Computed values

compound; symmetry; case; method; remark; result; lab value
double perovskite Cs2CuBiCl6; Fm-3m; -; MACE-MPA-0 (machine-learned potential); doubtful: it relaxed to a cell whose proportions differ from the given one's by over 8%; volume per atom 32 A^3/atom; -
Ag₅Au₅Pt₂; Pmmm; -1% uniaxial strain along [010]; vdW-DF-C09; -; calculated band gap 0.0 eV; -
Cu4SiGeS6; P1; -; AM05; -; direction-averaged hole mass m_h (harmonic mean) 0.405 m_0; -
hcp Ta; P6₃/mmc; -; MACE-MPA-0 (machine-learned potential); -; volume per atom 19 A^3/atom; Ta (P-421m): volume = 18.41 Å³/atom (diffraction)
CoCuIn₂Ni₂; P3m1; on the lattice of Ni2AgCuIn2; r²SCAN; -; magnetization M 0.3 μ_B/atom; -
D03 Mn₃Si; -; +0.5% biaxial strain in the (001) plane; GGA-PBEsol; doubtful; "electronic density of states near the Fermi level (within about 0.2 eV) 0.976 states/eV per atom; mean Fermi speed 1.792 10⁵ m/s; degree of spin polarisation around E_F 74.57 %; largest atomic spin magnetic moment 2.264 μ_B; E(ε) − E(0) 0.423 meV/atom; average in-plane stress (tensile positive) 1.474 GPa"; unstrained Mn3Si (Fm-3m): ordered moment = 0.19 μB (single crystal, for Mn, single-crystal neutron diffraction)
CrMnTa₂; Fm3̄m; -; GGA-PBEsol; without LO-TO splitting; ω_max(Γ) 276 cm-1; -
Pt₂Si₂TiZr; R3m; -; r²SCAN; -; Debye temperature Θ_D from the average sound velocity 360.9 K; -
CaO₄Ru; I4₁/amd; -3% biaxial strain in the (001) plane; GGA-PBEsol; doubtful; m_e* 3.17 m_0; -
Ce₃GeN; Pm3̄m; -; GGA-PBEsol; -; magnetization M 0.3 μ_B/atom; -
B₂Co₄Nb; Cmmm; spins ferromagnetic; HSE; -; calculated band gap 0.0 eV; -
Ca2HfGeO6; I4/m; -; GGA-PBEsol; doubtful; direction-averaged hole mass m_h (harmonic mean) 2.154 m_0; -
C₂GaTi₃ MAX phase; -; -; PET-OMAD-S (machine-learned potential); without LO-TO splitting; ω_max(Γ) 665 cm-1; -
CdMg₂S₄Zn; P3m1; +2.4% biaxial strain in the (0001) plane; GW (G0W0@r²SCAN); -; calculated E_g (direct) 3.346 eV; -
GeSc2S4; C2/m; -; PET-MAD-S 1.6 (machine-learned potential); -; volume per atom 22 A^3/atom; -
AlBiO₃; C2/m; -1% biaxial strain in the (001) plane; r²SCAN; -; calculated band gap 2.8 eV; -